Simulation summary

cubic magnesium silicide, (110) in-plane biaxial strain of +3%; PBEsol+D3(BJ); calculated band gap: 0.00 eV; vs experiment: unstrained Mg2Si (antifluorite, Fm-3m): band gap = 0.77 eV (0 K)
MnCa3C4 (space group C2/m); DFT (PBEsol); calculated band gap: 0.00 eV
TiAl3-type Pd3In (space group I4/mmm), at 7.5 GPa; HSE06 hybrid DFT; calculated band gap: 0.00 eV
PtNb3Hf2 (space group R-3m); PBEsol+DMFT; calculated band gap: 0.00 eV
zinc sulfide (space group P3m1), biaxially strained by +2.4% in the (0001) plane, cell otherwise fixed; GW (G0W0 from PBE); calculated band gap: 3.07 eV; vs experiment: unstrained ZnS (zincblende, F-43m): band gap = 3.54 eV (300 K, direct)
TiSiC2 (space group P-4m2), -2% uniaxial strain along [001]; evGW0@r²SCAN; calculated band gap: 1.03 eV
WAlO4 (space group C2/m), -2% biaxial strain in the (001) plane; r²SCAN+SOC; calculated band gap: 1.37 eV
GeTiO4 (space group Pmmm), at the lattice parameters of GeSiO4; MN15-L; calculated band gap: 2.87 eV
ZnCd3SeTe3 (space group R3m), biaxially strained by -2.25% in the (10-10) plane, cell otherwise fixed; r2SCAN meta-GGA; calculated band gap: 0.94 eV
Nb6C2ON3 (space group Cm), biaxially strained by +2.4% in the (001) plane, cell otherwise fixed; r2SCAN meta-GGA; calculated band gap: 0.00 eV
NaI2 (space group C2/m); RS-DDH; calculated band gap: 3.26 eV
MgAg2TiS4 (space group I-42m); HSE06 hybrid DFT; calculated band gap: 2.17 eV
InPS3 (space group Immm); vdW-DF3-opt1; calculated band gap: 1.20 eV
Pt3Ru (space group P4/mmm); WC; calculated band gap: 0.00 eV
Pb2GeSiO8 (space group C2/m), on the lattice of Sn2GeSiO8; r2SCAN meta-GGA (remark: doubtful: a control may not isolate what it is meant to, or may not be quite as described); calculated band gap: 1.40 eV
BaNaSeF (space group P4/nmm), at the lattice parameters of NaBaTeF; DD-PBE0; calculated band gap: 3.95 eV
Cs4HCl2Br (space group P2/m); HSE06 hybrid DFT; calculated band gap: 4.24 eV
Hg2Cd2MgSe5 (space group I-4m2), -2.4% [110] uniaxial strain; HSE06 hybrid DFT; calculated band gap: 0.88 eV
AgCu4Y (space group F-43m), at the lattice parameters of YPd4Ag; optB86b-vdW; calculated band gap: 0.00 eV
Al3InP4 (space group P-43m), at the lattice parameters of InAl3As4; DFT (PBEsol); calculated band gap: 1.61 eV
InSc2N3 (space group P-3m1); GW (G0W0 from r²SCAN); calculated band gap: 2.08 eV
SnMg2GeN4 (space group Pmn21), -1.5% [100] uniaxial strain; DD-RSH-CAM; calculated band gap: 3.37 eV
BeOsGe (space group I4mm), on the lattice of BeOsSi; DFT-LDA; calculated band gap: 0.30 eV
BaSrCuGe (space group R3m); HSE06 hybrid DFT; calculated band gap: 0.00 eV
magnesium cyanamide (space group R-3m), biaxially strained by +2.25% in the (0001) plane, cell otherwise fixed; GLLB-SC; calculated band gap: 6.51 eV
silver phosphide (space group Pmmn); optB88-vdW; calculated band gap: 0.00 eV
La2Ag3AuSi4 (space group C222); HSE12; calculated band gap: 0.00 eV
HfSn2S3Se3 (space group R3), on the lattice of TiSn2S3Se3; OFR2; calculated band gap: 0.52 eV
In4As3Sb (space group Pmm2); rVV10; calculated band gap: 0.00 eV
NbYP2 (space group R-3m); r²SCAN+SOC; calculated band gap: 0.00 eV
AlZnNi3Y (space group P2/m); DFT (PBEsol); calculated band gap: 0.00 eV
lanthanum fluoride selenide (space group R-3m); DFT-LDA; calculated band gap: 2.15 eV; vs experiment: LaSeF (P4/nmm): band gap = 2.2 eV